Simulation summary

compound & symmetry & system & method & remark & result & measured \\
\hline
Hf₄NbN₅ (hafnium niobium nitride) & I4/m, no. 87 & - & r2SCAN & - & cell volume per atom 11 Å³/atom & - \\
LaAu2ZnGa & I-4m2 & Ni substituting for Au, 1 in 10 & PET-OMat-S (machine-learned potential) & doubtful: it relaxed to a cell whose proportions differ from the given one's by over 8% & substitution energy E_sub 0.5 eV & - \\
Nb3HfO8 & Pmmm & - & TPSS & doubtful: it includes the strain energy of another functional's geometry & formation energy from the elements -2.8 eV atom⁻¹ & - \\
SrMg₂F₆ (strontium magnesium fluoride) & P-31m, no. 162 & - & SevenNet-0 (machine-learned potential) & - & cell volume per atom 14 Å³/atom & - \\
Au₂SeCl₂ & P-1, no. 2 & - & r²SCAN+D3(BJ) & doubtful: the gap is so narrow that the bands may be inverted & hole effective mass m_h* harmonically averaged over directions 0.546 m0 & - \\
Ti-W compound TiW & R3, no. 146 & point defect Ta_W (12-fold site), on 1 of 16 sublattice sites & r²SCAN+SOC & doubtful: it includes the strain energy of another functional's geometry & substitution energy E_sub 0.0 eV & - \\
MnPS₃ & C2/m, no. 12 & - & r2SCAN & - & highest spin moment of any atom 4.378 μ_B & ordered moment = 4.43 μB (for Mn, by neutron diffraction) \\
Al5P2As2Sb & Cm & (010) surface, 8.0 Å film & optB86b-vdW & - & electron affinity 4.4 eV & - \\
Ta-W compound Ta₈W & I4/mmm, no. 139 & - & r²SCAN+SOC & - & mean density of states in a window of roughly ±0.2 eV centred on E_F 1.163 states/eV per atom & - \\
SnGeSi₄ (100) surface & I-4m2, no. 119 & 4.0 Å slab, dangling bonds saturated with H & HSE06 & - & electron affinity 2.9 eV & - \\
Mn4FeNi15 & P4/mmm & - & HISS & - & mean density of states in a window of roughly ±0.4 eV centred on E_F 0.264 states/eV per atom; spin polarization around the Fermi energy -19.95 %; highest spin moment of any atom 4.054 μ_B & - \\
Ir-Sn compound Ir₅Sn₇ & I4mm, no. 107 & point defect In_Sn (site 1 of 3), on 1 of 21 sublattice sites & r²SCAN+SOC & - & mean density of states in a window of roughly ±0.4 eV centred on E_F 0.370 states/eV per atom & - \\
Ag2GaAl6 & C2/m & - & PBEsol & - & cell volume per atom 17 Å³/atom & - \\
ErZn & - & (110) film, about 7 Å thick, with La for the outermost Er & r2SCAN & - & mean density of states in a window of roughly ±0.2 eV centred on E_F 1.000 states/eV per atom; spin polarization around the Fermi energy -18.27 %; highest spin moment of any atom 2.862 μ_B & - \\
LiCu₂AgO₄ (lithium copper silver oxide) & Pmm2, no. 25 & - & OFR2 & doubtful: the cell and its end members may not have kept one structure & energy of mixing ΔE_mix (reference states: Cu₃AgO₄ and Li₃AgO₄, both in space group Pmmm) -93.68 meV/atom & - \\
Ni₅Si (nickel silicide) & - & (010)-oriented film, roughly 11 angstroms thick & r2SCAN & - & mean density of states in a window of roughly ±0.2 eV centred on E_F 0.827 states/eV per atom; spin polarization around the Fermi energy -56.20 %; highest spin moment of any atom 0.536 μ_B & - \\